Simulation summary

* MAX-phase CGaMo2, Na replacing Mo (NaMo), 1 out of 16: HSE06 hybrid DFT N(E) within ~0.4 eV of EF 0.393 states/eV per atom
* Sr2Pt3ZnGe4 in P-4m2, Co substituting for Pt (4-fold site), 16.7% Co: r2SCAN meta-GGA N(E) within ~0.4 eV of EF 0.471 states/eV per atom
* YRhBi2 in P4/nmm: BEEF-vdW N(E) within ~0.4 eV of EF 0.677 states/eV per atom
* YCu4Zn2 in I4/mmm, neutral Y-on-Cu antisite, 28-atom cell: r2SCAN meta-GGA N(E) within ~0.4 eV of EF 0.377 states/eV per atom
* GeW3 in Pm-3n, neutral Ge on the W site (GeW), 32-atom simulation cell: HSE12s N(E) within ~0.4 eV of EF 0.401 states/eV per atom
* ReS4Se4W3 in Pmm2, Te replacing Se (TeSe) (site 2 of 2), 1 out of 8: optB88-vdW N(E) within ~0.4 eV of EF 0.234 states/eV per atom, total spin moment per cell 0.001 μB, max. atomic spin moment ms 0.002 μB
* Sc6Sb2P in P-62m, neutral Sc interstitial, 27-atom cell: r2SCAN+rVV10 N(E) within ~0.4 eV of EF 0.866 states/eV per atom
* Ba4CuMg2Rh in P-6m2, neutral Rh on the Mg site (RhMg) (next to 3 Rh), 32-atom simulation cell: r2SCAN+rVV10 N(E) within ~0.4 eV of EF 0.843 states/eV per atom
* CrMnTiV in P4mm: HSE06 hybrid DFT N(E) within ~0.4 eV of EF 0.820 states/eV per atom
* Sc2IrO6 in P42/mnm, neutral Sc-on-Ir antisite, 36-atom cell: r2SCAN+rVV10 (remark: doubtful: the average over energy may be far from the value at the Fermi level itself, and can even change the other way) N(E) within ~0.4 eV of EF 0.489 states/eV per atom
* Hf2Se4TaTe2 in P3m1, As replacing Te (AsTe) (next to 3 Hf), 1 out of 8: rev-vdW-DF2 N(E) within ~0.4 eV of EF 0.343 states/eV per atom
* Pt4Ag in R-3m, neutral Pt vacancy (next to 3 Ag and 9 Pt), 35-atom cell: DFT (PBEsol) N(E) within ~0.4 eV of EF 1.186 states/eV per atom
* FeNb2 in I4/mcm, Mn replacing Fe (MnFe), 1 out of 8: DFT-LDA N(E) within ~0.4 eV of EF 1.208 states/eV per atom
* SV in P-6m2, Ti replacing vanadium (Ti_V), 1 out of 18: DFT-LDA N(E) within ~0.4 eV of EF 0.719 states/eV per atom
* AlLa2OSr in P4/mmm, neutral O monovacancy (VO), 30-atom simulation cell: HSE06 hybrid DFT N(E) within ~0.4 eV of EF 0.429 states/eV per atom
* GaIr2Ti8 in C2/m: DFT (PBEsol) N(E) within ~0.4 eV of EF 1.122 states/eV per atom
* CuIrMg2O6 in R3: HSE06 hybrid DFT N(E) within ~0.4 eV of EF 0.418 states/eV per atom
* Al2FeMgRh4 in P4/mmm, neutral Fe monovacancy (VFe), 32-atom simulation cell: HSE06 hybrid DFT N(E) within ~0.4 eV of EF 0.270 states/eV per atom, DOS spin polarization near EF -7.35 %, total spin moment per cell 14.02 μB, max. atomic spin moment ms 3.720 μB
* Nb3VGa2C2 in P3m1: HSE06 hybrid DFT N(E) within ~0.4 eV of EF 0.346 states/eV per atom
* AuPdS4V2 in P-3m1, In replacing vanadium (In_V), 1 out of 8: r2SCAN+rVV10 N(E) within ~0.4 eV of EF 0.339 states/eV per atom, DOS spin polarization near EF 1.70 %, total spin moment per cell 2.752 μB, max. atomic spin moment ms 1.033 μB
* Sr2Pt3AuSi4 in P-4m2, neutral Si vacancy (site 2 of 3), 40-atom cell: r2SCAN meta-GGA N(E) within ~0.4 eV of EF 0.438 states/eV per atom
* paramelaconite (Cu4O3), Cl replacing O (ClO) (site 1 of 2), 1 out of 12: DFT (PBEsol) (remark: doubtful: it relaxed to a cell whose proportions differ from the given one's by over 8%) N(E) within ~0.4 eV of EF 0.489 states/eV per atom, DOS spin polarization near EF -6.12 %, total spin moment per cell 0.796 μB, max. atomic spin moment ms 0.138 μB
* MoNiRu2 in P4/mmm, neutral Ni monovacancy (VNi), 32-atom simulation cell: DFT (PBEsol) N(E) within ~0.4 eV of EF 0.900 states/eV per atom
* 2H-NbS2 in P63/mmc: MS-B86bl (remark: doubtful: the cells may differ in a second way, such as a distortion that only some of them made, so their differences needn't come from the stated change) N(E) within ~0.4 eV of EF 0.696 states/eV per atom
* Be4B in P4/nmm, neutral Be vacancy (11-fold site), 40-atom cell: DFT-LDA N(E) within ~0.4 eV of EF 0.111 states/eV per atom
* WZn6 in Fm-3m, Mg substituting for Zn, 1 in 24: HSE06 hybrid DFT N(E) within ~0.4 eV of EF 0.413 states/eV per atom
* Pd4Rh in C2/m: r2SCAN+rVV10 (remark: doubtful: a missing or small moment may come from starting with too little spin, or none) N(E) within ~0.4 eV of EF 1.625 states/eV per atom
* CaCu2P2Sr in P-3m1, neutral Cu monovacancy (VCu), 24-atom simulation cell: DFT (PBEsol) N(E) within ~0.4 eV of EF 0.174 states/eV per atom
* angelellite (As2Fe4O11): DFT (PBEsol) (remark: not the ground state; doubtful: the moment doesn't fit the electron count, so bands are partly filled on this k-mesh) N(E) within ~0.4 eV of EF 0.477 states/eV per atom, DOS spin polarization near EF -49.49 %, max. atomic spin moment ms 3.785 μB [experimental value: ordered moment 3.34 μB (for Fe, neutron powder diffraction)]
* Sc9Al3N2 in P-3m1, Cd substituting for Al (site 2 of 2), 1 in 6: MS-B86bl N(E) within ~0.4 eV of EF 0.738 states/eV per atom
* PdPt5Se12 in C2/m, Br replacing Se (BrSe) (site 4 of 4), 1 out of 24: DFT-LDA N(E) within ~0.4 eV of EF 0.252 states/eV per atom
* TaPtSe5 in Cmcm: HSE06+D3(BJ) N(E) within ~0.4 eV of EF 0.184 states/eV per atom